Computed values

Formula; Symmetry; System; Method; Remark; Result; measured
zinc silicon nitride; P3m1; uniaxially strained by +1.6% along [1-100]; GW (G0W0@PBE); -; calculated band gap 1.6 eV; -
L10 NiFe; -; -; vdW-DF-C09; -; total magnetic moment per atom 1.6 μB/atom; NiFe (alloy, Fm-3m): saturation moment per atom = 1.64 μB (magnetic induction)
TaNbO5; Pm; -; PBE; -; volume 14 Å³/atom; -
Li2InFeO4; F222; -; PBE; -; "a 5.989 Å; unit-cell edge length b 5.991 Å; lattice constant c 9.236 Å; crystal density 4.982 g/cc; average nearest-neighbor distance 2.086 Å"; -
LiRuGa2; Fm-3m; -; PET-OMAD-S (machine-learned potential); -; heat of formation -0.3 eV atom⁻¹; -
PtMoSe3Te; -; sheet; r2SCAN+SOC; -; calculated band gap 0.3 eV; -
CsCl-type thallium chloride; -; -; LDA; -; volume 25 Å³/atom; volume = 29.68 Å³/atom (diffraction)
Pb2HfZrO6; Pmm2; -; SevenNet-0 (machine-learned potential); without LO-TO splitting; maximum zone-center phonon frequency (no LO-TO splitting) 691 1/cm; -
MoRuSe2Te2; P2/m; -; rVV10; doubtful: it includes the strain energy of another functional's geometry; heat of formation -0.1 eV atom⁻¹; -
LiMg14BiO16; P4/mmm; -1% equibiaxial strain in (001); PBEsol; -; "a 8.497 Å; lattice constant c 4.345 Å; crystal density 4.299 g/cc; average nearest-neighbor distance 2.038 Å; minimum distance from Li to its nearest neighbors 2.170 Å; longest Li–neighbour distance in the first coordination sphere 2.172 Å"; -
ordered Hf0.5Zr0.5N; P4/mmm; -; LDA; -; "density of states within about 0.2 eV of the Fermi energy 0.300 states/eV per atom; mean magnitude of the group velocity on the Fermi surface 10.34 10⁵ m/s; GH 173.4 GPa; Young's modulus (Voigt–Reuss–Hill average) 435.2 GPa; elastic stiffness c11 518.6 GPa; elastic stiffness c12 258.8 GPa"; -
GeO2; P-3m1; -; PBE+D3(BJ); -; volume 11 Å³/atom; GeO2 (P42/mnm): volume = 9.26 Å³/atom (diffraction)
GeSi5N8; Pm; -0.8% uniaxial strain along [100]; CHGNet 0.3.0 (machine-learned potential); -; volume 11 Å³/atom; -
PtPdSi2; Pmn21; -; PBEsol; -; volume 15 Å³/atom; -
In2GaAlSe6; Cm; -; PBEsol; -; hole effective mass mh* harmonically averaged over directions 0.573 m₀; -
InAlO3; C2/m; -; mBJ; -; calculated band gap 3.8 eV; -
ordered Hf0.5Zr0.5O2; Pmmn; uniaxially strained by +1.6% along [001]; PBE; -; "a 3.600 Å; unit-cell edge length b 3.600 Å; lattice constant c 10.68 Å; crystal density 8.008 g/cc; average nearest-neighbor distance 2.065 Å; minimum distance from Zr to its nearest neighbors 2.070 Å"; -
Si8C7Ge; Pm; -; PBEsol; -; "minimum distance from Ge to its nearest neighbors 2.189 Å; longest Ge–neighbour distance in the first coordination sphere 2.239 Å"; -
CdZn3S3Se; P3m1; +4.5% equibiaxial strain in (0001); Stillinger-Weber (force field); -; "E_strain 38.62 meV/atom; mean in-plane stress σ∥ (positive = tensile) 6.160 GPa"; -
Pb7SnS4Se4; Cmmm; -; MACE-MPA-0 (machine-learned potential); -; volume 29 Å³/atom; -
PtPdGeSi; Pm; uniaxially strained by +0.8% along [100]; r2SCAN; -; "a 5.718 Å; unit-cell edge length b 3.585 Å; lattice constant c 6.123 Å; crystal density 10.64 g/cc; average nearest-neighbor distance 2.449 Å; minimum distance from Ge to its nearest neighbors 2.497 Å"; -
VCo2NiSi2; P21/m; -; LAK; -; density of states within about 0.4 eV of the Fermi energy 0.750 states/eV per atom; -
InScN2; P3m1; on the lattice of InAlN2; PBE; -; calculated band gap 1.8 eV; -
Ta3CN2; Amm2; -; LAK; doubtful: it includes the strain energy of another functional's geometry; heat of formation -1.0 eV atom⁻¹; -
alpha-beryllium chloride; -; -; PET-OMAD-S+D3(BJ) (machine-learned potential); -; volume 21 Å³/atom; volume = 22.58 Å³/atom (diffraction)
TaWSSe3; P3m1; -; rev-vdW-DF2; -; density of states within about 0.2 eV of the Fermi energy 0.449 states/eV per atom; -
K3OCl; Pm-3m; -; LDA; -; Δn (ne − no) 0.000; -
HfSn2S6; C2/m; 6 GPa; PBE+D3(BJ); -; volume 20 Å³/atom; -
VCoB2; I-4m2; at 5 GPa; PBEsol; -; volumetric strain -1.595 %; -
BaSrZr2O6; Pmm2; -0.5% uniaxial strain along [010]; rigid-ion Morse (force field); doubtful; volume 15 Å³/atom; -
nickeline (nickel arsenide); -; -; LDA; -; density of states within about 0.2 eV of the Fermi energy 0.567 states/eV per atom; -
Fe2CuNi; P3m1; -; EAM (force field); -; lowest optical phonon frequency at Γ (imaginary shown as negative) 67.11 1/cm; -